{"compound": "Fe5PdPt6", "space_group": "Immm", "method": "SevenNet-l3i5 (machine-learned potential)", "remark": "without LO-TO splitting", "highest optical phonon frequency at Γ [cm⁻¹]": 251}
{"compound": "orthorhombic HfZrTi₂Nb₄Ge₄", "space_group": "#38", "system": "under 8 GPa pressure", "method": "r²SCAN", "cell parameter a [Å]": 5.301, "b [Å]": 5.311, "c-axis lattice parameter [Å]": 14.41, "density ρ [g/cm^3]": 8.414, "mean NN distance [Å]": 2.649, "shortest bond length from Zr to its first coordination sphere [Å]": 2.639}
{"compound": "monoclinic CoAg₃Au₂Sn₈", "space_group": "#6", "method": "LDA", "remark": "doubtful: it includes the strain energy of another functional's geometry", "enthalpy of formation [eV/atom]": -0.08}
{"compound": "cubic ordered Zr₀.₇₅Ti₀.₂₅Se₂", "space_group": "#215", "method": "r2SCAN-L", "remark": "doubtful", "electron effective mass [m0]": 0.71}
{"compound": "B2 RuAl", "space_group": "#221", "system": "under +4.5% shear between [001] and [110]", "method": "PBEsol", "DOS near EF (about ±0.2 eV) [states/eV per atom]": 0.778, "Fermi velocity averaged over the Fermi surface [10⁵ m/s]": 5.616, "strain energy [meV atom⁻¹]": 11.70, "tangential stress [GPa]": 6.291}
{"compound": "V5MoC4", "space_group": "P4/m", "method": "PBEsol", "frequency of the lowest Γ-point optical mode (negative values denote imaginary frequencies) [cm⁻¹]": 176.5}
{"compound": "ScCd2Zn", "space_group": "Fm-3m", "system": "on the lattice of ScAu2Zn", "method": "PBEsol", "B0 [GPa]": 123}
{"compound": "orthorhombic MoIr₃", "space_group": "#63", "method": "LDA", "DOS near EF (about ±0.4 eV) [states/eV per atom]": 0.623}
{"compound": "tetragonal Ti₂Co₃Al", "space_group": "#123", "system": "(001) biaxial strain, ε = -0.75%", "method": "PBEsol", "magnetic moment [Bohr magnetons per atom]": 0.29}
{"compound": "L12 Fe₃Ge", "expt.": "saturation moment per atom 1.65 μB (cubic)", "method": "PBEsol", "magnetic moment [Bohr magnetons per atom]": 1.56}
{"compound": "orthorhombic Ba₄Sr₆PdAu", "space_group": "#47", "method": "PBEsol", "DOS near EF (about ±0.4 eV) [states/eV per atom]": 1.098}
{"compound": "monoclinic CaZn₅Se₆", "space_group": "#12", "method": "r²SCAN", "enthalpy of formation [eV/atom]": -0.81}
{"compound": "tetragonal LaCoC₂", "space_group": "#129", "method": "PBEsol+DMFT", "largest long-lived d-shell local moment in the paramagnetic state [Bohr magnetons]": 0.145, "largest instantaneous d-shell moment m_inst [Bohr magnetons]": 1.445, "quasi-particle mass in units of the bare band mass": 1.308}
{"compound": "SnGeSSe", "space_group": "Pm", "method": "vdW-DF-cx", "calculated lowest direct band-gap energy E_dir [eV]": 0.848}
{"compound": "orthorhombic Pb₂ZnS₂Se", "space_group": "#36", "method": "r²SCAN", "distance from lead to the furthest atom in its first coordination sphere [Å]": 3.525}
{"compound": "half-Heusler MgCuSb", "system": "(001) biaxial strain, ε = +3%", "expt.": "unstrained MgCuSb (F-43m): volume 19.55 Å³/atom (diffraction)", "method": "PBEsol+D3(BJ)", "volume [Å³ per atom]": 19.2}
{"compound": "BaCa4Bi2O2", "space_group": "Pmm2", "method": "WC", "calculated lowest direct band-gap energy E_dir [eV]": 0.254}
{"compound": "Pb3Zn2STe4", "space_group": "R3m", "method": "HSE06", "calculated electronic band gap [eV]": 0.79}
{"compound": "orthorhombic Pt₅Au", "space_group": "#65", "method": "PET-OMat-S (machine-learned potential)", "enthalpy of formation [eV/atom]": 0.03}
{"compound": "trigonal MoIr₃Si₅", "space_group": "#156", "method": "r2SCAN+rVV10", "enthalpy of formation [eV/atom]": -0.47}
{"compound": "trigonal RhSeBr", "space_group": "#156", "method": "BEEF-vdW", "B0 [GPa]": 23}
{"compound": "cubic Sc₄PbTe₃", "space_group": "#221", "method": "LDA", "volume [Å³ per atom]": 23.9}
{"compound": "ZnPo", "space_group": "P63mc", "method": "r²SCAN", "Hill-averaged shear modulus GH [GPa]": 18.95, "VRH Young's modulus [GPa]": 49.38, "energy relative to zinc blende [meV atom⁻¹]": 8.72, "Poisson's ratio νH in the Hill approximation": 0.303, "longitudinal wave velocity of the polycrystalline aggregate [km s⁻¹]": 3.053}
{"compound": "monoclinic InSb₃S₂Te₄", "space_group": "#6", "system": "+2% biaxial (001) strain at constant perpendicular cell length", "method": "rev-vdW-DF2", "calculated electronic band gap [eV]": 0.21}